DFT results

At the r²SCAN level, Eu2YAgSe4 (I4/mmm) (remark: the magnetic order is undecided) shows a largest atomic moment of 6.80 μB, a magnetisation of 0.77 T, a size of the spin polarisation at Fermi level of 96 % and a lead of parallel spins over the best other order of 0.0 meV per magnetic atom.
At the r2SCAN+U+rVV10 level, CrRhO2(OH)2 (Pmc21) shows a largest atomic moment of 2.47 μB, a magnetisation of 0.00 T and a lead of parallel spins over the best other order of -1 meV per magnetic atom.
According to r2SCAN+U, SrGdMoO4 (Cmc2_1, orthorhombic) has a largest atomic moment of 6.82 μB, a magnetisation of 0.00 T and a lead of parallel spins over the best other order of -53 meV per magnetic atom.
According to r2SCAN+U, Co2Mn3O8 (Pmn2_1, orthorhombic) has a largest atomic moment of 2.58 μB, a magnetisation of 0.27 T and a lead of parallel spins over the best other order of -43 meV per magnetic atom.
According to r2SCAN+U, FeThI5Br (P1) has a largest atomic moment of 3.64 μB, a magnetisation of 0.00 T and a lead of parallel spins over the best other order of -1 meV per magnetic atom.
According to r2SCAN+U, MnB2O4 (I-4, tetragonal) has a largest atomic moment of 4.18 μB and a magnetisation of 0.00 T.
At the r²SCAN level, Mn2Co (Pnma, orthorhombic) shows a largest atomic moment of 3.43 μB, a magnetisation of 0.00 T, a size of the spin polarisation at Fermi level of 0.0 % and a lead of parallel spins over the best other order of -143 meV per magnetic atom.
According to r²SCAN, Ca2CuO2F2 (I4/mmm, tetragonal) has a largest atomic moment of 0.48 μB, a magnetisation of 0.00 T and a lead of parallel spins over the best other order of -45 meV per magnetic atom.
According to r²SCAN, CeScO3 (Pnma) has a largest atomic moment of 0.92 μB and a magnetisation of 0.00 T.
At the r²SCAN level, TiNbSi (I4/mmm, tetragonal) (remark: the magnetic order is undecided) shows a largest atomic moment of 0.37 μB, a magnetisation of 0.12 T, a size of the spin polarisation at Fermi level of 30 % and a lead of parallel spins over the best other order of 0.0 meV per magnetic atom.
According to r²SCAN, LiCoSeS (I2_12_12_1, orthorhombic) has a largest atomic moment of 2.11 μB, a magnetisation of 0.00 T, a size of the spin polarisation at Fermi level of 0.0 % and a lead of parallel spins over the best other order of -118.1 meV per magnetic atom.
According to r²SCAN, NpSi (Pnma, orthorhombic) has a largest atomic moment of 3.86 μB and a size of the spin polarisation at Fermi level of 4 %.
At the r²SCAN level, Mg2Co5BeB2 (P4/mbm, tetragonal) (remark: the magnetic order is undecided) shows a largest atomic moment of 1.19 μB, a magnetisation of 0.10 T, a size of the spin polarisation at Fermi level of 6 % and a lead of parallel spins over the best other order of 0.5 meV per magnetic atom.
According to GGA-PBE, CeTiGeH (P4/nmm, tetragonal) has a largest atomic moment of 0.27 μB, a magnetisation of 0.01 T, a size of the spin polarisation at Fermi level of 59 % and a lead of parallel spins over the best other order of 0.0 meV per magnetic atom.
According to r2SCAN+rVV10, TlFeS2 (C2/m) has a largest atomic moment of 3.14 μB, a magnetisation of 0.00 T and a lead of parallel spins over the best other order of -554 meV per magnetic atom. Experiment gives TlFeS2 (C2/m) an ordered moment of 1.85 μB (for Fe, moment perpendicular to chain).
At the r²SCAN level, Li4CrS2Br3 (P-3m1, trigonal) shows a largest atomic moment of 2.87 μB, a magnetisation of 0.19 T and a lead of parallel spins over the best other order of 0.0 meV per magnetic atom.
According to GGA-PBE, Ca2CrF6 (Cmmm, orthorhombic) has a largest atomic moment of 1.50 μB, a magnetisation of 0.00 T and a lead of parallel spins over the best other order of -379 meV per magnetic atom.
According to r2SCAN+rVV10, Dy3HgC (Pm-3m, cubic) (remark: 4f moments left out) has a largest atomic moment of 0.15 μB, a magnetisation of 0.09 T, a size of the spin polarisation at Fermi level of 68 % and a lead of parallel spins over the best other order of 31 meV per magnetic atom.
At the r2SCAN+U+rVV10 level, LaFeI5Br (P1, triclinic) shows a largest atomic moment of 3.90 μB, a magnetisation of 0.00 T and a lead of parallel spins over the best other order of -6 meV per magnetic atom.
At the r2SCAN+U level, FeMo2O4 (Cmcm, orthorhombic) shows a largest atomic moment of 3.43 μB, a magnetisation of 0.00 T and a lead of parallel spins over the best other order of -179 meV per magnetic atom.
At the r2SCAN+rVV10 level, gadolinium diiodide (P2/c, monoclinic) shows a largest atomic moment of 7.29 μB, a magnetisation of 0.00 T, a size of the spin polarisation at Fermi level of 0.0 % and a lead of parallel spins over the best other order of -5.8 meV per magnetic atom. In the lab, GdI2 (P63/mmc) shows a saturation moment per atom of 2.44 μB (bulk).
At the r2SCAN+rVV10 level, ZrVF6 (Fm-3m) shows a largest atomic moment of 2.20 μB, a magnetisation of 0.00 T and a lead of parallel spins over the best other order of -7 meV per magnetic atom.
According to r²SCAN, TiFeBe4 (P-6m2) has a largest atomic moment of 1.99 μB, a magnetisation of 0.00 T, a size of the spin polarisation at Fermi level of 0.0 % and a lead of parallel spins over the best other order of -91 meV per magnetic atom.
According to HSE, orthorhombic ytterbium orthoaluminate has a largest atomic moment of 0.99 μB, a magnetisation of 0.23 T and a lead of parallel spins over the best other order of 0.0 meV per magnetic atom. In the lab, it shows a saturation moment per atom of 0.76 μB (2 K, angle-dependent magnetisation at 5 T).
At the r²SCAN level, K2NiO3 (C2/m) shows a largest atomic moment of 1.93 μB, a magnetisation of 0.00 T and a lead of parallel spins over the best other order of -5 meV per magnetic atom.
At the r²SCAN level, AgFe3Se5 (Pc) shows a largest atomic moment of 3.32 μB, a magnetisation of 0.00 T and a lead of parallel spins over the best other order of -401 meV per magnetic atom.
At the r²SCAN level, ordered MnFe2Ge0.5Si0.5 (R-3m, rhombohedral) shows a largest atomic moment of 2.84 μB, a magnetisation of 0.00 T, a size of the spin polarisation at Fermi level of 0.0 % and a lead of parallel spins over the best other order of -108 meV per magnetic atom.
According to r²SCAN, Na4Pb5Mn2Te9 (I4/mmm, tetragonal) has a largest atomic moment of 4.17 μB, a magnetisation of 0.00 T and a lead of parallel spins over the best other order of -202 meV per magnetic atom.
According to r²SCAN, LaReOs3As12 (R-3) has a largest atomic moment of 0.83 μB, a magnetisation of 0.06 T, a size of the spin polarisation at Fermi level of 80 % and a lead of parallel spins over the best other order of 14 meV per magnetic atom.
At the r2SCAN+U level, KNiFeF6 (Imma, orthorhombic) (remark: the magnetic order is undecided) shows a largest atomic moment of 4.07 μB, a magnetisation of 0.26 T and a lead of parallel spins over the best other order of -40 meV per magnetic atom.
According to r²SCAN, ReFeAl4 (Cmmm, orthorhombic) has a largest atomic moment of 1.47 μB, a magnetisation of 0.00 T, a size of the spin polarisation at Fermi level of 0.0 % and a lead of parallel spins over the best other order of -23.5 meV per magnetic atom.
At the r2SCAN+U+rVV10 level, MnGe3O7 (R-3, rhombohedral) shows a largest atomic moment of 4.20 μB, a magnetisation of 0.00 T and a lead of parallel spins over the best other order of -2 meV per magnetic atom.